DFT results

According to r²SCAN, imiterite Ag₂HgS₂ has an optical permittivity ε_opt of 9.05, a vibrational part of the static dielectric constant of 6.83, an optical refractive index of 3.01, an optical anisotropy Δn of 0.216, a sub-gap reflectivity R of 0.251 and an electronic polarisability of 18.0 Å³ per formula unit.

According to HSE, Cr₂SeS₂ (space group Immm) has an optical permittivity ε_opt of 10.7, an optical refractive index of 3.27, an optical anisotropy Δn of 0.233, a sub-gap reflectivity R of 0.282 and an electronic polarisability of 17.3 Å³ per formula unit.

At the HSE level, CrWO₃ (space group P2₁/c) shows an optical permittivity ε_opt of 8.41, an optical refractive index of 2.90, an optical anisotropy Δn of 0.585, a sub-gap reflectivity R of 0.237 and an electronic polarisability of 9.53 Å³ per formula unit.

According to HSE, Pb₄TiO₆ (space group Cc) has an optical permittivity ε_opt of 4.82, an optical refractive index of 2.20, an optical anisotropy Δn of 0.102, a sub-gap reflectivity R of 0.140 and an electronic polarisability of 28.0 Å³ per formula unit.

According to HSE, HfP2O6F2 (space group P-3m1) has an optical permittivity ε_opt of 2.55, an optical refractive index of 1.60, an optical anisotropy Δn of 0.113, a sub-gap reflectivity R of 0.053 and an electronic polarisability of 11.9 Å³ per formula unit.

At the HSE level, lithium ozonide (space group Imm2) shows an optical permittivity ε_opt of 2.86, an optical refractive index of 1.69, an optical anisotropy Δn of 0.454, a sub-gap reflectivity R of 0.066 and an electronic polarisability of 3.55 Å³ per formula unit.

At the r²SCAN level, natrolite (Na₂Al₂Si₃O₁₀·2H₂O) shows an optical permittivity ε_opt of 2.20, a vibrational part of the static dielectric constant of 2.54, an optical refractive index of 1.48, an optical anisotropy Δn of 0.012, a sub-gap reflectivity R of 0.038 and an electronic polarisability of 19.1 Å³ per formula unit. Experiment gives it a refractive index of 1.49 (natrolite, at 589 nm, single value) and a size of the birefringence of 0.012 (natrolite, single crystal, at 589 nm).

At the r²SCAN+U and HSE06 level, SrNi₃(CO₃)₄ (space group R32) shows an optical permittivity ε_opt of 3.08, an optical refractive index of 1.76, an optical anisotropy Δn of 0.202, a sub-gap reflectivity R of 0.075, an electronic polarisability of 20.1 Å³ per formula unit and a largest ωLO among the polar modes of 1619 cm⁻¹.

At the HSE level, AgC₃N₂H₆S (space group P-1) shows an optical permittivity ε_opt of 3.09, an optical refractive index of 1.76, an optical anisotropy Δn of 0.270, a sub-gap reflectivity R of 0.075 and an electronic polarisability of 13.5 Å³ per formula unit.

According to r²SCAN+U and HSE06, K₂Mn(SO₄)₂·2H₂O (space group P-1) has an optical permittivity ε_opt of 2.33, a vibrational part of the static dielectric constant of 3.85, an optical refractive index of 1.53, an optical anisotropy Δn of 0.046, a sub-gap reflectivity R of 0.044 and an electronic polarisability of 16.5 Å³ per formula unit.

At the r²SCAN+U and HSE06 level, lithium nickel phosphate (space group Cmcm) shows an optical permittivity ε_opt of 3.06, a vibrational part of the static dielectric constant of 5.31, an optical refractive index of 1.75, an optical anisotropy Δn of 0.027, a sub-gap reflectivity R of 0.074 and an electronic polarisability of 6.50 Å³ per formula unit. Measurements on LiNiPO4 (Pnma) find a refractive index of 1.698 (single crystal, at 632.8 nm, least principal value, Brewster angle).

According to HSE, Sr₂Bi₂O₂Se₃ (space group C2/m) has an optical permittivity ε_opt of 8.24, an optical refractive index of 2.87, an optical anisotropy Δn of 1.091, a sub-gap reflectivity R of 0.234 and an electronic polarisability of 37.7 Å³ per formula unit.

At the r²SCAN and r²SCAN+rVV10 level, KGaI₄ (space group P2₁/c) shows an optical permittivity ε_opt of 3.53, a vibrational part of the static dielectric constant of 2.13, an optical refractive index of 1.88, an optical anisotropy Δn of 0.043, a sub-gap reflectivity R of 0.093 and an electronic polarisability of 27.4 Å³ per formula unit.

At the HSE level, ZnAl₄S₇ (space group Pmn2₁) shows an optical permittivity ε_opt of 4.01, an optical refractive index of 2.00, an optical anisotropy Δn of 0.080, a sub-gap reflectivity R of 0.112 and an electronic polarisability of 34.6 Å³ per formula unit.

According to r²SCAN, MgGe(PO₄)₂ (space group C2/m) has an optical permittivity ε_opt of 2.91, a vibrational part of the static dielectric constant of 5.55, an optical refractive index of 1.70, an optical anisotropy Δn of 0.038, a sub-gap reflectivity R of 0.068 and an electronic polarisability of 11.6 Å³ per formula unit.

At the HSE level, rhodium tetrafluoride (space group Fdd2) shows an optical permittivity ε_opt of 3.05, an optical refractive index of 1.75, an optical anisotropy Δn of 0.157, a sub-gap reflectivity R of 0.074 and an electronic polarisability of 6.09 Å³ per formula unit.

At the HSE level, AgBiNiF₆ (space group P-31c) shows an optical permittivity ε_opt of 2.65, an optical refractive index of 1.63, an optical anisotropy Δn of 0.099, a sub-gap reflectivity R of 0.057 and an electronic polarisability of 11.6 Å³ per formula unit.

At the r²SCAN+U and HSE06 level, MnGa₂MoO₆ (space group C2/c) shows an optical permittivity ε_opt of 4.22, a vibrational part of the static dielectric constant of 7.92, an optical refractive index of 2.05, an optical anisotropy Δn of 0.169, a sub-gap reflectivity R of 0.119 and an electronic polarisability of 14.5 Å³ per formula unit.

At the HSE level, OI-hafnium oxide shows an optical permittivity ε_opt of 4.44, an optical refractive index of 2.11, an optical anisotropy Δn of 0.046, a sub-gap reflectivity R of 0.127 and an electronic polarisability of 4.23 Å³ per formula unit. Experiment gives HfO2 (phase not stated) an electronic permittivity of 4 (refractive index squared) and a refractive index of 1.95 (infrared).

According to HSE, zinc orthotitanate (space group Imma) has an optical permittivity ε_opt of 4.42, an optical refractive index of 2.10, an optical anisotropy Δn of 0.162, a sub-gap reflectivity R of 0.126 and an electronic polarisability of 9.60 Å³ per formula unit. Experiment gives Zn2TiO4 (Fd-3m) a refractive index of 2.17 (at 589 nm).

According to HSE, Sr₂ScVO₆ (space group Fm-3m) has an optical permittivity ε_opt of 5.06, an optical refractive index of 2.25, an optical anisotropy Δn of 0.000, a sub-gap reflectivity R of 0.148 and an electronic polarisability of 16.8 Å³ per formula unit.

According to r²SCAN and r²SCAN+rVV10, MgZnSe₂ (space group Pnma) has an optical permittivity ε_opt of 4.46, a vibrational part of the static dielectric constant of 2.44, an optical refractive index of 2.11, an optical anisotropy Δn of 0.150, a sub-gap reflectivity R of 0.128 and an electronic polarisability of 14.4 Å³ per formula unit.

At the r²SCAN level, RhGeSbO₆ (space group P-31c) shows an optical permittivity ε_opt of 5.93, a vibrational part of the static dielectric constant of 5.25, an optical refractive index of 2.44, an optical anisotropy Δn of 0.040, a sub-gap reflectivity R of 0.175 and an electronic polarisability of 13.9 Å³ per formula unit.

At the HSE level, YBi₃Cr₄O₁₂ (space group Pm) shows an optical permittivity ε_opt of 5.94, an optical refractive index of 2.44, an optical anisotropy Δn of 0.023, a sub-gap reflectivity R of 0.175 and an electronic polarisability of 34.2 Å³ per formula unit.